DFT results

CsNa2SbS4 (space group #121)
functional: PET-OMat-S (machine-learned potential)
formation energy from the elements: -0.85 eV/atom

CaF2 (space group #225), uniaxially strained by -2.25% along [111], zero transverse strain
functional: HSE06
theoretical lowest direct bandgap: 9.812 eV
lab value: unstrained CaF2 (Fm-3m): smallest direct gap = 12.1 eV (far-UV reflectance)